Computed values

compound  symmetry  case  functional  result  experiment
Heusler Cu2TiIn  Fm-3m  (331) surface  r2SCAN  vacuum work function 4.6 eV  -
Cr$_5$O$_{12}$  Pbcn, #60  -  r2SCAN+U  heat of formation -1.8 eV atom⁻¹  formation enthalpy = -2888.9 kJ/mol (298 K)
Sc$_{12}$Co$_6$Sb  Im$\bar{3}$, #204  -  PBEsol+DMFT at 600 K with a fixed double counting, paramagnetic  E$_g$ (DMFT, paramagnetic) 0.0 eV; mass renormalisation factor within DMFT 1.13; DMFT-calculated electronic heat capacity coefficient per f.u. 35.0 mJ/(mol K²); largest DMFT instantaneous on-site magnetic moment (z component) 1.40 μ_B; largest long-lived local moment along one axis in paramagnetic DMFT 0.10 μ_B  -
AgAlTe2  I-42d  -  r2SCAN+rVV10  mass density 5.36 g cm⁻³; E$_{hull}$ (compound itself excluded from the hull) -32 meV per atom; E$_{coh}$ per atom 3.38 eV atom⁻¹  -
CaAl$_9$ZrO$_{15}$(BO$_3$)  P6$_3$/m, #176  -  r2SCAN  shear modulus μ 130 GPa; tensile modulus 326 GPa  -
B2 MgRh  -  -  r2SCAN  net magnetization 0.0 Bohr magnetons per atom  -
VMn$_2$B$_4$  Immm, #71  j: 0.4, double counting: fixed, bands: pbesol, kelvin: 600  PBEsol+DMFT at 600 K with J = 0.4 eV and a fixed double counting, paramagnetic  E$_g$ (DMFT, paramagnetic) 0.0 eV; mass renormalisation factor within DMFT 1.75; DMFT-calculated electronic heat capacity coefficient per f.u. 36.5 mJ/(mol K²); largest long-lived local moment along one axis in paramagnetic DMFT 0.71 μ_B; largest DMFT instantaneous on-site magnetic moment (z component) 1.87 μ_B  -
β-ZnP2  P21/c  -  r2SCAN  shear modulus μ 47 GPa; tensile modulus 117 GPa  ZnP2 (P41212): shear modulus = 39.3 GPa (single crystal, ultrasonic velocities)
NaLaTiO4  P4/nmm  -  HSE06  computed minimum direct band gap 4.37 eV  -
Ta5Mn4Ru  P4/mmm  -  r2SCAN  computed bandgap 0.0 eV  -
Li$_6$ZnCl$_8$  Fm$\bar{3}$m, #225  -  HSE06  computed bandgap 6.0 eV  -
phi-Mn$_3$Al$_{10}$  -  -  r2SCAN  shear modulus μ 72 GPa; tensile modulus 175 GPa  -
CoZn3  I4/mmm  -  r2SCAN  heat of formation 0.0 eV atom⁻¹  -
CaMg2P2  P-3m1  -  the RPA on formation and cohesion (on r2SCAN's orbitals)  atomisation energy per atom within the random phase approximation (RPA) 3.34 eV atom⁻¹; RPA formation energy -1.15 eV atom⁻¹  -
beta-B2O3  Cmc21  -  the RPA on formation and cohesion (on r2SCAN's orbitals)  atomisation energy per atom within the random phase approximation (RPA) 6.29 eV atom⁻¹; RPA formation energy -2.58 eV atom⁻¹  B2O3 (B2O3-I (hexagonal), P3121): formation enthalpy = -2.64 eV/atom; B2O3 (phase not stated): cohesive energy = 3145.7 kJ/mol, or 6.5206 eV per atom (298.15 K, enthalpy of atomisation at 298 K)
defect chalcopyrite HgIn$_2$Se$_4$  -  -  r2SCAN+rVV10  volume per atom 29 Å3/atom  volume = 28.00 Å³/atom (diffraction)
Ba$_2$CuMn$_2$F$_{14}$  C2/c, #15  -  r2SCAN+U  heat of formation -3.0 eV atom⁻¹  -
Ti$_3$IrN  Cmcm, #63  (110) surface plane  PBEsol  vacuum work function 3.5 eV  -
PbSiF$_6$  R$\bar{3}$m, #166  -  r2SCAN  heat of formation -3.2 eV atom⁻¹  -
Tm$_2$Ni$_2$Cd$_3$  Cmmm, #65  -  r2SCAN  volume per atom 20 Å3/atom  -
Heusler ScPd$_2$Al  -  no spin  r2SCAN  shear modulus μ 43.6 GPa; tensile modulus 119 GPa  -
GaAlSb$_2$  P$\bar{4}$m2, #115  -  HSE06  computed minimum direct band gap 1.22 eV; computed band gap with SOC 0.84 eV  -
MgPd$_8$Sn$_2$  Immm, #71  -  r2SCAN  mass density 10.19 g cm⁻³; E$_{hull}$ (compound itself excluded from the hull) 38 meV per atom; E$_{coh}$ per atom 4.22 eV atom⁻¹; electronic DOS g(E$_F$) 0.32 per eV per atom  -
LaMnSbO$_6$  P312, #149  -  HSE06  computed minimum direct band gap 4.41 eV  -
D03 Fe$_3$Al  -  (331) surface plane  r2SCAN  surface energy per unit area 2.3 J m⁻²  -
Ti$_2$FeRu$_3$Rh$_2$B$_2$  P2/m, #10  -  r2SCAN  net magnetization 0.0 Bohr magnetons per atom  Ti2FeRu3Rh2B2 (P4/mbm): saturation moment per atom = 0.17 μB (5 K, at 7 T)
Ho$_4$AlSe$_2$  Cmcm, #63  (023) surface plane  r2SCAN+rVV10  vacuum work function 3.3 eV  -
CuBS2  I-42d  -  derived from the RPA on formation and cohesion (on r2SCAN's orbitals)  formation energy per sulfur atom in the random phase approximation -0.98 eV  -
orthorhombic EuMnO$_3$  -  -  r2SCAN  heat of formation -2.8 eV atom⁻¹  -
face-centered cubic Au  -  -  r2SCAN  bulk modulus B 154 GPa  bulk modulus = 173.2 GPa (298 K, isothermal)
MgIn2Se2S2  R-3m  -  r2SCAN+rVV10  computed bandgap 1.6 eV  -
MgSO$_4$·H$_2$O  C2/c, #15  -  r2SCAN+rVV10  volume per atom 10 Å3/atom  volume = 9.88 Å³/atom (diffraction)